DFT results

Task: estimate the SevenNet-l3i5+D3(BJ) (machine-learned potential) result for LaH2F (space group #191) (-1% strain applied along the [11-20] axis).
Answer: energy relative to the unstrained structure 0.558 meV per atom and stress along the uniaxial loading direction (positive for tension) -1.106 GPa

Task: estimate the GGA-PBEsol result for Li2MnCoP2 (space group #115) (ε_biax = +1% in the (001) plane, all other strains zero) (remark: without LO-TO splitting).
Answer: top zone-centre optical mode 418 cm^-1

When La2CoIrO6 (P21/c) is measured, a = 5.582, b = 5.677 Å (295 K, powder X-ray Rietveld refinement in P21/n, on the paper's own axes).
Task: estimate the PBE+U result for La2CoIrO6 (space group P21/c).
Answer: a-axis lattice constant 5.519 angstrom, lattice parameter b 5.871 angstrom, length of lattice vector c 9.619 angstrom and ∠(a, c) of the conventional cell 124.7 °

Task: estimate the DFT-LDA result for silica (space group #180).
Answer: energy relative to the C2221 phase 0.97 meV per atom

Q: What does GGA-PBEsol give for silver sulphide (space group #63) (initial space group P21/c) (remark: doubtful: it relaxed to a cell whose proportions differ from the given one's by over 8%)?
A: The energy relative to the Cmcm phase is 0.42 meV per atom.

Q: What does GGA-PBEsol give for spinel manganese dioxide (remark: not the ground state)?
A: The Poisson's ratio (Hill) is 0.240, the longitudinal wave velocity of the polycrystalline aggregate is 6.737 km s⁻¹, the polycrystalline shear wave velocity is 3.939 km s⁻¹ and the elastic-constant Debye temperature T_D is 589.2 K.

In experiments on MnF2 (P42/mnm), the shear modulus is 30.8 GPa (rutile, 298 K, Hill average from single-crystal elastic constants, ultrasonic pulse), the Poisson's ratio is 0.341 (rutile, 300 K, Hill average of single-crystal constants, pulse ultrasonic), the longitudinal speed of sound is 5.738 km/s (rutile, 298 K, isotropic Hill average from single-crystal elastic constants, resonance), the transverse speed of sound is 2.76 km/s (rutile, polycrystal) and the Debye temperature is 397.6 K (rutile, 298 K, from elastic constants, from Hill average sound velocities at room temperature, resonance).
Task: estimate the PET-OMat-S (machine-learned potential) result for rutile manganese(II) fluoride.
Answer: Voigt–Reuss–Hill shear modulus 28.88 GPa, modulus of elasticity (Hill average) 77.49 GPa, Poisson's ratio (Hill) 0.341, longitudinal wave velocity of the polycrystalline aggregate 5.673 km s⁻¹, polycrystalline shear wave velocity 2.784 km s⁻¹ and elastic-constant Debye temperature T_D 388.0 K

Q: What does rev-vdW-DF2 give for WMoS4 (space group P-6m2)?
A: The mean atomic volume is 17.9 A^3/atom.

Task: estimate the r2SCAN+rVV10 result for cubic perovskite cesium calcium chloride ((110) biaxial strain, ε = -3%).
Answer: mean atomic volume 29.8 A^3/atom

Experiment gives unstrained Lu2Si2O7 (C2/m) a volume of 12.51 Å³/atom (293 K, diffraction).
Q: What does GGA-PBEsol give for lutetium pyrosilicate (space group #227) (-0.5% strain applied along the [110] axis)?
A: The mean atomic volume is 9.8 A^3/atom.

When unstrained MnPtSn (F-43m) is measured, the net moment is 1.14 μB/atom.
Q: What does GGA-PBEsol give for half-Heusler MnPtSn (ε_biax = +2% in the (111) plane, all other strains zero)?
A: The magnetization M is 1.22 μB/atom.

Q: What does PET-OMAD-S (machine-learned potential) give for GaBP2 (space group #160)?
A: The C44 is 58.93 GPa, the Poisson's ratio (Hill) is 0.250, the theoretical Vickers hardness (H_v, empirical model) is 9.830 GPa, the longitudinal wave velocity of the polycrystalline aggregate is 7.163 km s⁻¹, the polycrystalline shear wave velocity is 4.137 km s⁻¹ and the elastic-constant Debye temperature T_D is 547.8 K.